Task: estimate the r2SCAN meta-GGA result for ScAl6GaN8 in P3m1, #156 (under uniaxial strain of +1.2% in the [0001] direction).
Answer: photon energy at which the absorption coefficient reaches 10 μm⁻¹ 4.315 eV, power reflection coefficient at 589 nm 14.54 %, index of refraction at 589 nm 2.232, extinction coefficient k at 589 nm 0.000, index of refraction at 193 nm 2.708 and extinction coefficient k at 193 nm 0.749

Task: estimate the mTASK result for tetragonal BiOBr in P4/nmm (-4.5% biaxial strain in the (001) plane, other dimensions held).
Answer: photon energy at which the absorption coefficient reaches 10 μm⁻¹ 5.106 eV, power reflection coefficient at 589 nm 15.79 %, index of refraction at 589 nm 2.319, extinction coefficient k at 589 nm 0.000, index of refraction at 193 nm 3.166 and extinction coefficient k at 193 nm 1.550
Experiment gives BiOBr (layered BiOBr, P4/nmm) a refractive index of 2.2 (nanostructure, at 1550 nm, in the basal plane, spectral ellipsometry).

Task: estimate the HSE06 hybrid DFT result for TiGeO4 in C2/m, #12.
Answer: photon energy at which the absorption coefficient reaches 10 μm⁻¹ 4.896 eV, power reflection coefficient at 589 nm 12.95 %, index of refraction at 589 nm 2.124, extinction coefficient k at 589 nm 0.000, index of refraction at 193 nm 2.185 and extinction coefficient k at 193 nm 1.074

Q: What does AM05 give for Si in P4_2/mnm, #136?
A: The photon energy at which the absorption coefficient reaches 10 μm⁻¹ is 1.985 eV, the power reflection coefficient at 589 nm is 41.60 %, the index of refraction at 589 nm is 4.536, the extinction coefficient k at 589 nm is 0.649, the index of refraction at 193 nm is 0.858 and the extinction coefficient k at 193 nm is 2.698.
In the lab, Si (diamond, Fd-3m) shows a refractive index of 3.4 (300 K).

Task: estimate the r2SCAN meta-GGA result for YLuN2 in P-3m1, #164 (8 GPa).
Answer: photon energy at which the absorption coefficient reaches 10 μm⁻¹ 1.137 eV, power reflection coefficient at 589 nm 26.00 %, index of refraction at 589 nm 2.807, index of refraction at 193 nm 2.462 and extinction coefficient k at 193 nm 0.983

Q: What does DFT (PBEsol) give for LiBSe2 in I-42d (-1% uniaxial strain along [001])?
A: The photon energy at which the absorption coefficient reaches 10 μm⁻¹ is 3.717 eV, the power reflection coefficient at 589 nm is 23.01 %, the index of refraction at 589 nm is 2.844, the extinction coefficient k at 589 nm is 0.000, the index of refraction at 193 nm is 2.263 and the extinction coefficient k at 193 nm is 2.314.

Q: What does TASK give for ordered W0.75Mo0.25O3 in I4mm, #107 (under uniaxial strain of -1.2% in the [100] direction)?
A: The photon energy at which the absorption coefficient reaches 10 μm⁻¹ is 2.474 eV, the power reflection coefficient at 589 nm is 22.19 %, the index of refraction at 589 nm is 2.778, the index of refraction at 193 nm is 1.236 and the extinction coefficient k at 193 nm is 1.237.

Q: What does GW (G0W0 from HSE06) give for BaPbAl4Se4Te4 in C222, #21?
A: The photon energy at which the absorption coefficient reaches 10 μm⁻¹ is 3.388 eV, the power reflection coefficient at 589 nm is 21.51 %, the index of refraction at 589 nm is 2.730, the extinction coefficient k at 589 nm is 0.000, the index of refraction at 193 nm is 2.168 and the extinction coefficient k at 193 nm is 2.038.

Q: What does DFT (PBEsol) give for Ag2CaSiS4 in Pmn21?
A: The photon energy at which the absorption coefficient reaches 10 μm⁻¹ is 3.029 eV, the power reflection coefficient at 589 nm is 23.00 %, the index of refraction at 589 nm is 2.843, the extinction coefficient k at 589 nm is 0.006, the index of refraction at 193 nm is 1.978 and the extinction coefficient k at 193 nm is 1.465.

Task: estimate the OFR2 result for Sr2Ca2Bi2Se in I4/mmm, #139 (2 GPa).
Answer: photon energy at which the absorption coefficient reaches 10 μm⁻¹ 1.490 eV, power reflection coefficient at 589 nm 39.38 %, index of refraction at 589 nm 3.902, extinction coefficient k at 589 nm 1.310, index of refraction at 193 nm 0.917 and extinction coefficient k at 193 nm 1.423

Task: estimate the HSE06 hybrid DFT result for Cs3MoO8 in I-42m.
Answer: photon energy at which the absorption coefficient reaches 10 μm⁻¹ 5.819 eV, power reflection coefficient at 589 nm 7.554 %, index of refraction at 589 nm 1.758, extinction coefficient k at 589 nm 0.000, index of refraction at 193 nm 1.986 and extinction coefficient k at 193 nm 0.318

Q: What does mTASK give for 2H-WSe2 in P6_3/mmc, #194 ([1-100], [11-20] shear strain component = +2.25%)?
A: The photon energy at which the absorption coefficient reaches 10 μm⁻¹ is 1.843 eV, the power reflection coefficient at 589 nm is 33.18 %, the index of refraction at 589 nm is 3.645, the extinction coefficient k at 589 nm is 0.495, the index of refraction at 193 nm is 2.429 and the extinction coefficient k at 193 nm is 2.307.
Experimentally, unstrained WSe2 (P63/mmc) has a refractive index of 4.5 (at 589 nm, only one index listed).

Q: What does HSE06 hybrid DFT give for CdZrF6 in Cmme, #67?
A: The photon energy at which the absorption coefficient reaches 10 μm⁻¹ is 8.206 eV, the power reflection coefficient at 589 nm is 4.731 %, the index of refraction at 589 nm is 1.556, the extinction coefficient k at 589 nm is 0.000, the index of refraction at 193 nm is 1.708 and the extinction coefficient k at 193 nm is 0.000.

Task: estimate the DFT (PBEsol) result for BiAlBr6 in R-3, #148.
Answer: photon energy at which the absorption coefficient reaches 10 μm⁻¹ 2.658 eV, power reflection coefficient at 589 nm 24.58 %, index of refraction at 589 nm 2.967, extinction coefficient k at 589 nm 0.000 and index of refraction at 193 nm 1.776

Task: estimate the DD-r2SCANH result for SrBi2PbO6 in R3, #146 (constrained to the SrBi2TiO6 lattice).
Answer: photon energy at which the absorption coefficient reaches 10 μm⁻¹ 3.514 eV, power reflection coefficient at 589 nm 16.21 %, index of refraction at 589 nm 2.348, extinction coefficient k at 589 nm 0.000, index of refraction at 193 nm 2.562 and extinction coefficient k at 193 nm 0.804

Task: estimate the HSE06 hybrid DFT result for Ga2SeSTe in Cc, #9 ([010], [001] shear strain component = +1.5%).
Answer: photon energy at which the absorption coefficient reaches 10 μm⁻¹ 3.219 eV, power reflection coefficient at 589 nm 20.81 %, index of refraction at 589 nm 2.678, extinction coefficient k at 589 nm 0.000, index of refraction at 193 nm 2.390 and extinction coefficient k at 193 nm 2.095

Q: What does DFT (PBEsol) give for CsKTeF6 in P312 (+1.2% shear strain between [0001] and [11-20])?
A: The photon energy at which the absorption coefficient reaches 10 μm⁻¹ is 4.300 eV, the power reflection coefficient at 589 nm is 5.591 %, the index of refraction at 589 nm is 1.619, the extinction coefficient k at 589 nm is 0.000, the index of refraction at 193 nm is 1.637 and the extinction coefficient k at 193 nm is 0.001.

Task: estimate the r2SCAN meta-GGA result for HgN4H8Cl2 in C2/m.
Answer: photon energy at which the absorption coefficient reaches 10 μm⁻¹ 4.666 eV, power reflection coefficient at 589 nm 9.253 %, index of refraction at 589 nm 1.874, extinction coefficient k at 589 nm 0.000, index of refraction at 193 nm 1.580 and extinction coefficient k at 193 nm 1.117

Q: What does DFT (PBEsol) give for Sn3GeO8 in Immm?
A: The photon energy at which the absorption coefficient reaches 10 μm⁻¹ is 3.358 eV, the power reflection coefficient at 589 nm is 15.31 %, the index of refraction at 589 nm is 2.272, the extinction coefficient k at 589 nm is 0.162, the index of refraction at 193 nm is 2.377 and the extinction coefficient k at 193 nm is 0.781.

Q: What does SCAN give for chalcopyrite AgGaS2 in I-42d, #122?
A: The photon energy at which the absorption coefficient reaches 10 μm⁻¹ is 2.895 eV, the power reflection coefficient at 589 nm is 22.46 %, the index of refraction at 589 nm is 2.792, the extinction coefficient k at 589 nm is 0.155, the index of refraction at 193 nm is 2.562 and the extinction coefficient k at 193 nm is 1.574.
Experiment gives it a refractive index of 2.4 (chalcopyrite, mid-infrared).

Q: What does DFT (PBEsol) give for Al3B3N3SbP2 in P31m (-0.75% biaxial strain in the (0001) plane)?
A: The photon energy at which the absorption coefficient reaches 10 μm⁻¹ is 2.453 eV, the power reflection coefficient at 589 nm is 29.72 %, the index of refraction at 589 nm is 3.392, the extinction coefficient k at 589 nm is 0.129, the index of refraction at 193 nm is 2.683 and the extinction coefficient k at 193 nm is 1.936.

Task: estimate the DFT (PBEsol) result for CuAlSe2 in P6_3/mmc, #194.
Answer: photon energy at which the absorption coefficient reaches 10 μm⁻¹ 2.333 eV, power reflection coefficient at 589 nm 30.70 %, index of refraction at 589 nm 3.459, extinction coefficient k at 589 nm 0.291, index of refraction at 193 nm 1.932 and extinction coefficient k at 193 nm 2.295
Measurements on CuAlSe2 (chalcopyrite, I-42d) find a refractive index of 2.6.

Q: What does DFT (PBEsol) give for CuGaOS in P2_1/c, #14?
A: The photon energy at which the absorption coefficient reaches 10 μm⁻¹ is 2.136 eV, the power reflection coefficient at 589 nm is 22.81 %, the index of refraction at 589 nm is 2.744, the extinction coefficient k at 589 nm is 0.450, the index of refraction at 193 nm is 2.185 and the extinction coefficient k at 193 nm is 1.264.

Task: estimate the DFT (PBEsol) result for ZnCdVN3 in Cm (on the lattice of ZnCdTaN3).
Answer: photon energy at which the absorption coefficient reaches 10 μm⁻¹ 1.850 eV, power reflection coefficient at 589 nm 38.42 %, index of refraction at 589 nm 3.990, extinction coefficient k at 589 nm 1.008, index of refraction at 193 nm 1.462 and extinction coefficient k at 193 nm 1.857

Q: What does HSEsol give for Ga5H9 in I4mm, #107 (2 GPa)?
A: The photon energy at which the absorption coefficient reaches 10 μm⁻¹ is 3.444 eV, the power reflection coefficient at 589 nm is 17.09 %, the index of refraction at 589 nm is 2.410, the extinction coefficient k at 589 nm is 0.000, the index of refraction at 193 nm is 1.846 and the extinction coefficient k at 193 nm is 1.583.

Task: estimate the MS1 result for YSeCl in Pmmn.
Answer: photon energy at which the absorption coefficient reaches 10 μm⁻¹ 3.504 eV, power reflection coefficient at 589 nm 15.70 %, index of refraction at 589 nm 2.312, extinction coefficient k at 589 nm 0.000, index of refraction at 193 nm 2.218 and extinction coefficient k at 193 nm 1.047

Q: What does TASK give for YScO3 in Pnma, #62?
A: The photon energy at which the absorption coefficient reaches 10 μm⁻¹ is 6.145 eV, the power reflection coefficient at 589 nm is 10.69 %, the index of refraction at 589 nm is 1.972, the extinction coefficient k at 589 nm is 0.000, the index of refraction at 193 nm is 2.792 and the extinction coefficient k at 193 nm is 0.411.

Q: What does r2SCAN-L give for T-YNbO4 ((001)-plane biaxial strain: +2%)?
A: The photon energy at which the absorption coefficient reaches 10 μm⁻¹ is 4.224 eV, the power reflection coefficient at 589 nm is 15.80 %, the index of refraction at 589 nm is 2.319, the extinction coefficient k at 589 nm is 0.000, the index of refraction at 193 nm is 2.485 and the extinction coefficient k at 193 nm is 0.854.

Q: What does rev-vdW-DF2 give for ordered Cd0.5Mg0.5Se in Pmmn, #59 (remark: doubtful)?
A: The photon energy at which the absorption coefficient reaches 10 μm⁻¹ is 1.749 eV and the extinction coefficient k at 589 nm is 0.599.

Task: estimate the HSE06 hybrid DFT result for BiFeO3 in P4mm, #99.
Answer: photon energy at which the absorption coefficient reaches 10 μm⁻¹ 3.889 eV, power reflection coefficient at 589 nm 18.19 %, index of refraction at 589 nm 2.487, extinction coefficient k at 589 nm 0.000, index of refraction at 193 nm 2.600 and extinction coefficient k at 193 nm 1.415
In experiments on BiFeO3 (R3c), the refractive index is 3.22 (at 600 nm, 298 K, polycrystalline film, graded-index model, spectroscopic ellipsometry).

Q: What does evGW@r2SCAN give for BaCu2Se2 in Pnma, #62 ((001)-plane biaxial strain: +3%)?
A: The photon energy at which the absorption coefficient reaches 10 μm⁻¹ is 2.329 eV, the power reflection coefficient at 589 nm is 28.32 %, the index of refraction at 589 nm is 3.234, the extinction coefficient k at 589 nm is 0.344, the index of refraction at 193 nm is 2.422 and the extinction coefficient k at 193 nm is 1.738.

Q: What does DFT (PBEsol) give for Fr2NaLiSe2 in P-4m2, #115 (under uniaxial strain of +1.5% in the [100] direction)?
A: The photon energy at which the absorption coefficient reaches 10 μm⁻¹ is 3.100 eV, the power reflection coefficient at 589 nm is 20.07 %, the index of refraction at 589 nm is 2.608, the extinction coefficient k at 589 nm is 0.180, the index of refraction at 193 nm is 1.364 and the extinction coefficient k at 193 nm is 1.414.